Calculated properties

LAK predicts that ordered Ga₀.₂₅Al₀.₇₅N (P4̄3m) has a computed band gap of 4.41 eV. As measured, Ga0.25Al0.75N (alloy, wurtzite, P63mc) has a band gap of 5.25 eV (film, 300 K, deep-UV photoluminescence).

DFT (r2SCAN) predicts that ordered Sc₀.₂₅In₀.₂₅Al₀.₅N (Cm) has a mean electron mass of 0.64 m_e.

r2SCANh predicts that SnHf₂SSe₅ (Cm) (+3% strain along [010], no Poisson relaxation) has a computed smallest direct gap of 1.207 eV.

hybrid DFT (HSE06) gives the Ag-Cu-Au-Bi compound Ag₄CuAu₃Bi₄ (I4̄2m) an energy of formation of 0.02 eV/atom.

DFT (LDA) predicts that K3OI (Pm-3m) has an energy of formation of -1.51 eV/atom.

PET-OMat-S (machine-learned potential) predicts that Heusler GaNi₂V has a lowest optical phonon at the zone centre (negative if imaginary) of 129.8 cm⁻¹.

DFT-PBEsol predicts that PtTl₂Br₅Cl (I4mm) has a volume of 28.4 Å³/atom.

WC gives the Zn-Au-Sn compound ZnAu₂Sn (Fm3̄m) (cell parameters taken from MgAu₂Sn) a density of states within about 0.2 eV of the Fermi level of 0.397 states/eV per atom and a mean Fermi velocity of 11.53 10⁵ m/s.

MS-PBEl predicts that the Mg-Ru-Ga compound Mg₂RuGa₃ (R3̄m) has a volume of 16.5 Å³/atom.

DFT-PBEsol gives rhombohedral BiBaO₃ (+1.5% (112̄0) biaxial strain) (remark: doubtful: the cells may differ in a second way, such as a distortion that only some of them made, so their differences needn't come from the stated change; without LO-TO splitting) a top optical phonon of 473 cm-1. In the lab, unstrained BiBaO3 (monoclinic distorted perovskite, C2/m) shows a highest zone-centre phonon of 570 cm⁻¹ (Raman scattering).

DFT (r2SCAN) predicts that the Mg-Sc-Au compound MgSc₂Au (Fm3̄m) has a lattice constant a of 6.895 Å, a density of 6.306 g/cm³ and a mean distance to the nearest neighbour of 2.986 Å.

TM predicts that the Au-Sn-Bi compound AuSnBi (F4̄3m) has a mean Fermi velocity of 7.365 10⁵ m/s.